* Mg2Sc3MnS8 (R-3m), Na substituting for Mg, 1 in 4: DFT (LDA) near-Fermi-level density of states (DOS, window half-width ≈ 0.4 eV) 0.128 states/eV per atom, spin polarization around the Fermi energy 60.34 %, total spin moment per cell 6.997 Bohr magnetons, largest local spin magnetic moment μ$_{spin}$ 3.578 Bohr magnetons
* GdSnO (No. 129), point defect $\mathrm{Cl_{O}}$, 1-in-8 replacement: HISS near-Fermi-level density of states (DOS, window half-width ≈ 0.4 eV) 0.178 states/eV per atom, spin polarization around the Fermi energy 4.94 %, largest local spin magnetic moment μ$_{spin}$ 6.937 Bohr magnetons
* CdZn$_{2}$SeTe$_{2}$ (No. 119): Stillinger-Weber (force field) volume per atom 28.1 Å^3/atom
* Zr$_{6}$C$_{3}$O$_{2}$ (No. 12): DFT (r2SCAN) lattice parameter a 5.714 Å, unit-cell parameter b 9.885 Å, c lattice constant 5.695 Å
* Cr5Al (P4/mmm), (110) surface, 6.1 Å film: PBEsol+DMFT maximum long-time d-shell magnetic moment in the paramagnetic phase 4.071 Bohr magnetons, highest instantaneous on-site magnetic moment of the d electrons 4.212 Bohr magnetons
* Y$_{3}$Au$_{2}$Ge$_{4}$ (No. 12): DFT (PBEsol) near-Fermi-level density of states (DOS, window half-width ≈ 0.2 eV) 0.363 states/eV per atom
* NbMo$_{3}$S$_{3}$Se$_{5}$ (No. 8), point defect $\mathrm{N_{S}}$ (next to 2 Mo and 1 Nb), 1-in-6 replacement: GFN1-xTB (tight binding) (remark: doubtful: it relaxed to a cell whose proportions differ from the given one's by over 8%) near-Fermi-level density of states (DOS, window half-width ≈ 0.4 eV) 0.447 states/eV per atom
* CaPS$_{3}$ (No. 148), nanosheet, 1 layer thick: HSE06+D3 calculated band-gap energy 4.01 eV
* Rb2NiCl5 (I4mm), (100) surface, 17.6 Å film: DFT (PBEsol) surface energy σ 0.14 J/m^2
* Ba$_{3}$Au$_{4}$Cu$_{2}$ (No. 12): MACE-MPA-0 (machine-learned potential) K$_{0}$ 41 GPa
* cadmium silicon phosphide (No. 122), point defect $\mathrm{Ge_{Cd}}$, 1-in-10 replacement: r2SCAN+rVV10 ΔE$_{sub}$ 1.99 eV
* La$_{2}$Ti$_{2}$SiO$_{9}$ (No. 12), point defect $\mathrm{Sn_{Ti}}$ (site 1 of 2), 1-in-4 replacement: hybrid DFT (HSE06) calculated widest DOS gap near the Fermi level E$_{F}$ 4.840 eV, calculated E$_{LUMO}$ − E$_{HOMO}$ 4.840 eV
* La2NiTiO6 (P21/c): WC total magnetic moment per atom 0.20 μ_B/atom
* orthorhombic CuGeO3 (Pmma), sheet, 2 layers: HSE06+D3(BJ) (remark: not the ground state) calculated band-gap energy 3.34 eV; vs measured: bulk CuGeO3 (orthorhombic chain germanate, Pmma): band gap = 3.5 eV (optical absorption)
* orange mercury(II) iodide (No. 141): HSE06+D3 volume per atom 42.1 Å^3/atom; vs measured: volume = 39.68 Å³/atom (diffraction)
* KLiTlSb(11-20) slab (No. 160), slab thickness = 4.7 Å: HSE12 calculated smallest direct gap 1.498 eV
* CaAlGeO$_{4}$F (No. 15): DFT (PBEsol) electron band mass 0.43 m_e
* CaCuSn (No. 157), neutral point defect $\mathrm{V_{Ca}}$, 27-site supercell: DFT (r2SCAN) near-Fermi-level density of states (DOS, window half-width ≈ 0.4 eV) 0.452 states/eV per atom
* Ga$_{2}$Al$_{3}$As$_{3}$Sb$_{2}$(1 0 0) slab (No. 119), slab thickness = 6.2 Å: DFT (r2SCAN) surface energy σ 0.73 J/m^2
* HfCu$_{2}$(10-11) slab (No. 191), slab thickness = 20.1 Å: optB86b-vdW vacuum work function 4.37 eV
* SnGe$_{2}$SiO$_{8}$ (No. 10): DFT (PBEsol) m$_{h}$* (harmonic average over directions) 1.413 m_e, Hill shear modulus 128.2 GPa, E$_{Hill}$ 324.6 GPa, maximum phonon frequency at Γ (simulation cell) 843.7 1/cm, Poisson's ratio ν$_{H}$ in the Hill approximation 0.266, longitudinal sound velocity v$_{l}$ (polycrystalline) 8.181 km/s
* Co$_{2}$PtNi$_{4}$ (No. 44): PBEsol+DMFT maximum long-time d-shell magnetic moment in the paramagnetic phase 1.271 Bohr magnetons, highest instantaneous on-site magnetic moment of the d electrons 1.761 Bohr magnetons, mass enhancement m*/m 2.600
* PtAl$_{4}$Si (No. 123), neutral point defect $\mathrm{Pt_{Al}}$, vs. pure elements, 24 atoms/cell: r2SCAN+rVV10 (remark: doubtful: it includes the strain energy of another functional's geometry) E$_{f}$ -0.52 eV
* TiNb2Mo3 (Amm2), (110) surface, 7.8 Å film: hybrid DFT (HSE06) calculated band-gap energy 0.00 eV